Zn2In2S5 (R3m) | optB88-vdW | lattice parameter a: 3.906 Å | lattice parameter c: 46.083 Å; vs observed: a = 3.85, c = 46.27 Å (diffraction)